DFT results

## γ-TiAl in P4/mmm
HSE06 results
theoretical band gap E_g: 0.0 eV
experiment: TiAl (phase not stated): band gap = 0 eV (metallic, no gap)

## Rh2 V1 in I4/mmm
TM results
formation energy per atom: -0.3 eV atom⁻¹

## Pt2 Sc1 Y1 in P4/mmm
AM05 results
remark: doubtful: it includes the strain energy of another functional's geometry
formation energy per atom: -1.2 eV atom⁻¹

## Ti3C2Si MAX phase
PET-MAD-S 1.6 (machine-learned potential) results
volume per atom: 12 Å³/atom
experiment: volume = 11.96 Å³/atom (diffraction)

## Fe5 Ni6 Pd1 in Cmmm, ε_[100] = -3%, uniaxial
r²SCAN results
electronic density of states near the Fermi level (within about 0.4 eV): 0.648 states/eV per atom
spin polarization around the Fermi energy: -57.20 %
largest single-site spin moment (m_max): 3.008 μB

## Co5 Ir1 in P-62m
LDA (VWN) results
magnetic moment: 1.2 μB per atom

## Nb2 O5 in Pmma
r²SCAN results
volume per atom: 12 Å³/atom
experiment: Nb2 O5 (C2/c): volume = 11.91 Å³/atom (diffraction)

## Co2Pt3Ni3 in Pm
HSE06 results
theoretical band gap E_g: 0.0 eV

## PbHfN2O8 in P-3
HSE06 results
remark: doubtful
m_h* (harmonic average over directions): 2.167 m0

## Co7 Fe2 Ni3 in Cm
GGA-PBEsol results
magnetic moment: 1.5 μB per atom

## Cu2 In1 Sn1 in Pmmn, P21/m symmetry prior to optimization
GGA-PBEsol results
theoretical band gap E_g: 0.0 eV

## VCrC in P-31m
SevenNet-l3i5 (machine-learned potential) results
shear modulus (VRH average): 74.28 GPa
Hill-averaged Young's modulus: 201.9 GPa
c11: 328.5 GPa
c12: 181.4 GPa
c13: 195.3 GPa
c33: 354.3 GPa

## Fe1 Ge2 in I4/mcm, ε_[001] = +1.5%, uniaxial
LAK results
reflectivity at 589 nm: 56.10 %
optical constant n at 589 nm: 3.583
absorption index k at 589 nm: 3.412
optical constant n at 193 nm: 1.075
absorption index k at 193 nm: 2.861

## Co2 Ni2 Pt5 Ru1 in P2/m
optB86b-vdW results
magnetic moment: 0.7 μB per atom

## cubic ScB12
BEEF-vdW results
volume per atom: 8 Å³/atom
experiment: volume = 7.80 Å³/atom (diffraction)

## Cu1 Ni3 Pd2 in P-3m1, pressurized to 3 GPa
PBEsol+DMFT results
largest screened d-shell local moment in the paramagnetic phase: 0.645 μB
maximum equal-time d-shell moment: 1.047 μB
quasiparticle mass enhancement: 2.971